Formula; Symmetry; Case; Functional; Remark; Result; expt.
orthorhombic TaNi3Cu3Ga; Pmmm, no. 47; pressure: 12 GPa; optB88-vdW; -; volume 11.9 Å3/atom; -
monoclinic ordered Sc0.5Al0.5N; Cm, no. 8; -; r²SCAN; -; volume 12.2 Å3/atom; -
HfSe2; -; two-dimensional (2D) nanosheet; GGA-PBE; -; electron affinity χ 5.06 eV; -
ScTi6W; P-6m2; -; GGA-PBE; -; electronic DOS in a window of about ±0.2 eV centered on the Fermi energy 1.329 states/eV per atom; -
3C-SiC; F-43m; -; DFT-LDA; doubtful: it includes the strain energy of another functional's geometry; relative energy E_rel (reference: P3m1 structure) -0.31 meV atom⁻¹; -
monoclinic ordered Ga0.75Al0.25As; Cm, no. 8; -; DFT-LDA; -; average As-site bond length (4 nearest neighbors) 2.434 Å; -
cubic BaSrTi2O6; Fm-3m, no. 225; under biaxial strain of +3% in the (001) plane, other dimensions fixed; DFT-LDA; -; "mean distance to the closest neighbouring atom 2.148 Å; shortest center-to-vertex distance in the Ti coordination polyhedron 1.955 Å; maximum distance from Ti to its first-shell neighbors 2.013 Å"; -
GdCo3B2; P6/mmm; -; LDA (VWN); -; magnetic moment 1.16 μ_B/atom; net moment = 1.09 μB/atom (extrapolated to 0 K and infinite field, at 4.2 K, by magnetometry, on a polycrystal)
orthorhombic Na4FeB2O6; Pnnm, no. 58; -; r²SCAN; -; largest local spin magnetic moment μ_spin 3.660 Bohr magnetons; -
Nb2VMn8Al; P3m1; -; GGA-PBE; -; largest local spin magnetic moment μ_spin 0.990 Bohr magnetons; -
tetragonal ordered Ge0.5Si2.5N4; I-4, no. 82; -; rev-vdW-DF2; doubtful; hole eff. mass (directional harmonic avg.) 1.330 m0; -
hexagonal Cr2PBi; P-6m2, no. 187; -; GGA-PBE; -; volume 18.3 Å3/atom; -